Calculations on In5PBi2Sb2 (I-4m2) with DFT-r2SCAN yield a calculated band gap of 0.0 eV.

With DFT-PBEsol, we obtain for Nb₄Sr₂Ba₃O₁₅ (No. 156) a ΔEf of -3.0 eV per atom.

With LDA (VWN), we obtain for AlPbZnZr (No. 47) (remark: doubtful) an average vF of 5.743 10⁵ m/s.

With DFT-r2SCAN, we obtain for Ba2Zn2GeSn (P-6m2) (+3% uniaxial strain along [0001], other dimensions held) a N(E) within ~0.2 eV of EF of 0.253 states/eV per atom and a uniaxial stress σ (positive in tension) of 1.869 GPa.

With PET-OMAD-S (machine-learned potential), we obtain for HfSb (No. 194) a ΔEf of -0.5 eV per atom.

With DFT-HSE06, we obtain for Ga2SSeTe (Cm) a calculated band gap of 1.6 eV.

Calculations on NiCs₂H₄ (No. 139) with DFT-PBEsol yield an electron effective mass m* of 0.55 m_0.

With DFT-PBEsol, we obtain for HgPb₄SeTe₄ (No. 139) a bulk modulus K of 42 GPa.

With DFT-r2SCAN, we obtain for Cu₂ZnMnTe₄ (No. 111) (remark: not the ground state) a magnetic moment of 0.0 μB per atom.

With DFT-r2SCAN, we obtain for Hf2Cu2SnSiAs2 (P-4m2) a N(E) within ~0.2 eV of EF of 0.146 states/eV per atom, a shear modulus (VRH average) of 69.82 GPa, a VRH Young's modulus of 176.7 GPa, a stiffness matrix element C11 of 235.1 GPa, a stiffness matrix element C12 of 85.73 GPa and a stiffness matrix element C13 of 80.86 GPa.

With r²SCAN+D3(BJ), we obtain for In₃Se₄ (No. 166) (-1.2% [11̄00] uniaxial strain) a N(E) within ~0.2 eV of EF of 0.154 states/eV per atom, an energy relative to the unstrained structure of 0.961 meV atom⁻¹ and a uniaxial stress σ (positive in tension) of -0.991 GPa.

Calculations on C₈H₈N₄O₂ (No. 14) (pressure: 2 GPa) with r²SCAN+D3(BJ) yield a volume of 8 Å^3/atom. Experiment gives C8H8N4O2 (P21/c) at ambient pressure a volume of 8.95 Å³/atom (100 K, diffraction).

With DFT-PBEsol, we obtain for CuRu₄ (No. 71) a N(E) within ~0.2 eV of EF of 1.012 states/eV per atom.

With TASK, we obtain for LaCdPSe (R-3m) a calculated direct band gap of 1.554 eV.

With PET-OMAD-S (machine-learned potential), we obtain for TaLuN₂ (No. 194) a shear modulus (VRH average) of 173.3 GPa, a VRH Young's modulus of 419.4 GPa, a stiffness matrix element C11 of 469.2 GPa, a stiffness matrix element C12 of 146.1 GPa, a stiffness matrix element C13 of 121.4 GPa and a stiffness matrix element C33 of 453.3 GPa.

Calculations on Sn₄AgAu₂ (No. 166) with DFT-PBEsol yield a bulk modulus K of 80 GPa.